Computed values

ordered K₀.₅Na₀.₅NbO₃ in R3m, No. 160 was studied in r2SCAN meta-GGA (remark: without LO-TO splitting), where its highest optical phonon frequency at Γ equals 924 1/cm. TaWTiRu in F4̄3m, No. 216 was studied in PET-OMAD-S (machine-learned potential) (remark: without LO-TO splitting), where its highest optical phonon frequency at Γ equals 286 1/cm. Within r2SCAN+D3(BJ), ordered Hf₀.₅Zr₀.₅Se₁.₅Te₀.₅ in P3m1, No. 156 (remark: without LO-TO splitting) is found to have a highest optical phonon frequency at Γ of 256 1/cm. Within DFT (PBEsol), ScIn₃O₆ in R3, No. 146 (lattice fixed to that of YIn₃O₆) (remark: without LO-TO splitting) is found to have a highest optical phonon frequency at Γ of 552 1/cm. AlNbO₄ in I4̄m2, No. 119 ((001) biaxial strain, ε = +2%) was studied in r2SCAN meta-GGA (remark: without LO-TO splitting), where its highest optical phonon frequency at Γ equals 657 1/cm. ε-Fe2N-type V₂C was studied in DFT (PBEsol) (remark: without LO-TO splitting), where its highest optical phonon frequency at Γ equals 740 1/cm. Hg₃PClI₂ in Pm, No. 6 was studied in PET-MAD-S 1.6 (machine-learned potential) (remark: without LO-TO splitting), where its highest optical phonon frequency at Γ equals 329 1/cm. Within SevenNet-0 (machine-learned potential), SrCuAsF in P4/nmm, No. 129 (shear strain of +3.38% between the [100] and [001] directions) (remark: without LO-TO splitting) is found to have a highest optical phonon frequency at Γ of 280 1/cm. ordered Sn₁.₅Si₁.₅Pb in P3m1, No. 156 was studied in optPBE-vdW (remark: without LO-TO splitting), where its highest optical phonon frequency at Γ equals 299 1/cm. Within HSE06 hybrid DFT, RbNbO₃ in R3m, No. 160 (lattice fixed to that of KNbO₃) (remark: without LO-TO splitting) is found to have a highest optical phonon frequency at Γ of 608 1/cm. Within PET-OMAD-S (machine-learned potential), LiHfRhPb in F4̄3m, No. 216 (remark: without LO-TO splitting) is found to have a highest optical phonon frequency at Γ of 360 1/cm. Sc₂ZnSnN₄ in Pm, No. 6 was studied in MACE-MPA-0+D3(BJ) (machine-learned potential) (remark: without LO-TO splitting), where its highest optical phonon frequency at Γ equals 586 1/cm. Within HSE06 hybrid DFT, LaAuSO₂ in P2₁, No. 4 ((001) plane strained biaxially by -3.6%, remaining dimensions unchanged) (remark: without LO-TO splitting) is found to have a highest optical phonon frequency at Γ of 631 1/cm. Within DFT (PBEsol), SrMoO₄ in C2/c, No. 15 (remark: doubtful: it relaxed to a cell whose proportions differ from the given one's by over 8%; without LO-TO splitting) is found to have a highest optical phonon frequency at Γ of 869 1/cm. Experiment gives SrMoO4 (I41/a) a highest zone-centre phonon of 886 cm⁻¹ (powder, FT-Raman). Within SevenNet-l3i5 (machine-learned potential), RbBa2TaO5 in Immm (remark: without LO-TO splitting) is found to have a highest optical phonon frequency at Γ of 645 1/cm. Within r2SCAN meta-GGA, CuIn in P6₃/mmc, No. 194 (uniaxial strain ∥ [11̄00]: -1.5%) (remark: doubtful: the k-mesh, or the interpolation on it, may be too coarse; without LO-TO splitting) is found to have a highest optical phonon frequency at Γ of 236 1/cm. ordered Mg₀.₅Cd₀.₂₅Zn₀.₂₅O in I4̄2m, No. 121 was studied in HSE06 hybrid DFT (remark: without LO-TO splitting), where its highest optical phonon frequency at Γ equals 535 1/cm. Within rVV10, stibnite (Sb₂S₃) ([001] axis strained by +2%, remaining dimensions unchanged) (remark: without LO-TO splitting) is found to have a highest optical phonon frequency at Γ of 314 1/cm. Within DFT (PBEsol), Ta2Si3C5 in P3m1 (remark: without LO-TO splitting) is found to have a highest optical phonon frequency at Γ of 797 1/cm. Mg3Rh3Ge in R-3m was studied in PET-MAD-S 1.6 (machine-learned potential) (remark: without LO-TO splitting), where its highest optical phonon frequency at Γ equals 374 1/cm. MgSbTe₂Br in C2/m, No. 12 (lattice fixed to that of MgSbSe₂Br) was studied in r2SCAN meta-GGA (remark: without LO-TO splitting), where its highest optical phonon frequency at Γ equals 358 1/cm. Within PET-OMat-S (machine-learned potential), Mg₂Cu₃S₄Te in R3m, No. 160 (uniaxial strain ∥ [0001]: -1.5%) (remark: without LO-TO splitting) is found to have a highest optical phonon frequency at Γ of 395 1/cm. KLi₂P in Fm3̄m, No. 225 was studied in DFT (PBEsol) (remark: without LO-TO splitting), where its highest optical phonon frequency at Γ equals 284 1/cm. Within DFT (PBEsol), PtCoO₂ in R3̄m, No. 166 ((101̄0) biaxial strain, ε = -1.5%) (remark: without LO-TO splitting) is found to have a highest optical phonon frequency at Γ of 750 1/cm. As measured, unstrained PtCoO2 (delafossite, R-3m) has a highest zone-centre phonon of 728 cm⁻¹ (A1g, highest of Raman-active modes only, Raman scattering). Within r2SCAN meta-GGA, ZnBi₂TiO₆ in R3, No. 146 (remark: doubtful: two programs disagree under PBEsol; without LO-TO splitting) is found to have a highest optical phonon frequency at Γ of 693 1/cm. Within HISS, PdGa in Pm3̄m, No. 221 (remark: without LO-TO splitting) is found to have a highest optical phonon frequency at Γ of 154 1/cm. Within DFT (PBEsol), BaVSbO₆ in P312, No. 149 (remark: without LO-TO splitting) is found to have a highest optical phonon frequency at Γ of 678 1/cm. CuBiS₂ in Pnma, No. 62 was studied in r2SCAN meta-GGA (remark: without LO-TO splitting), where its highest optical phonon frequency at Γ equals 321 1/cm. Cs2AgI in R3m was studied in MACE-MPA-0 (machine-learned potential) (remark: without LO-TO splitting), where its highest optical phonon frequency at Γ equals 62 1/cm. ordered Zr₀.₅Ti₀.₅Se₂ in P2/m, No. 10 (uniaxial strain ∥ [010]: -2%) was studied in rVV10 (remark: without LO-TO splitting), where its highest optical phonon frequency at Γ equals 270 1/cm. Within r2SCAN meta-GGA, Cs2CaI4 in I4/mmm (remark: without LO-TO splitting) is found to have a highest optical phonon frequency at Γ of 187 1/cm. Within DFT (PBEsol), Ti₂Sn in P6₃/mmc, No. 194 ((0001) biaxial strain, ε = +3%) (remark: without LO-TO splitting) is found to have a highest optical phonon frequency at Γ of 297 1/cm.